According to BEEF-vdW, AgAu [#141] (relaxed from the Fddd structure) has a near-Fermi-level density of states (DOS, window half-width ≈ 0.2 eV) of 0.267 states/eV per atom, a mean Fermi velocity ⟨vF⟩ of 12.03 10⁵ m/s, a G_Hill of 24.62 GPa, a Young's modulus (Voigt–Reuss–Hill average) of 68.00 GPa, an elastic tensor component C11 of 114.4 GPa and an elastic tensor component C12 of 82.43 GPa.

At the r²SCAN+D3(BJ) level, BiAs5Se6Te3 [#156] shows an electron band mass of 0.10 m₀.

At the LDA level, PS2 [#164] (keeping the AsS2 lattice) shows a near-Fermi-level density of states (DOS, window half-width ≈ 0.2 eV) of 0.432 states/eV per atom and a mean Fermi velocity ⟨vF⟩ of 5.659 10⁵ m/s.

At the PBEsol level, La2RbTlO4 [#187] shows an E_f of -2.5 eV/atom.

At the PBEsol level, Zn2Sr2As3 [#12] (under biaxial strain of -1.2% in the (001) plane) shows a mean atomic volume of 23 Å³ per atom. In the lab, unstrained Zn2Sr2As3 (C2/m) shows a volume of 23.86 Å³/atom (173 K, diffraction).

According to LDA, Cu6Se [#166] (remark: doubtful: it includes the strain energy of another functional's geometry) has an E_f of 0.2 eV/atom.

At the SCAN level, RuTi3 [#225] (pressure: 7.5 GPa) shows a net spin moment of 0.7 μ_B/atom.

At the HSE06 level, cubic potassium magnesium chloride shows a ν (Hill average) of 0.257, a polycrystalline longitudinal sound velocity of 5.142 km s⁻¹, a shear sound speed (polycrystalline) of 2.940 km s⁻¹ and a Debye temperature ΘD from the average sound velocity of 333.6 K.

At the HSE06+D3 level, C7H9N [#43] (pressure: 2 GPa) shows a calculated Eg (direct) of 5.302 eV.

According to HSE06+D3, MoClI3 [#186] has a net spin moment of 0.4 μ_B/atom.

According to HSE06, Ga2Zn4La [#65] has a calculated band-gap energy of 0.0 eV.

At the GFN1-xTB (tight binding) level, HgPb3Te4 [#166] (remark: without LO-TO splitting) shows a highest optical phonon frequency at Γ of 174 1/cm.

At the PBEsol level, Ni3SrO4 [#65] (keeping the SrCu3O4 lattice) shows a net spin moment of 0.3 μ_B/atom.

According to r²SCAN+rVV10, Si4H8N2S2 [C2/c] has an electron band mass of 1.17 m₀.

According to HLE17, As2S2Se [R-3m] has an electron band mass of 0.21 m₀.

At the vdW-DF-cx level, ZrMgAg2SeS3 [#6] shows an electron band mass of 0.55 m₀.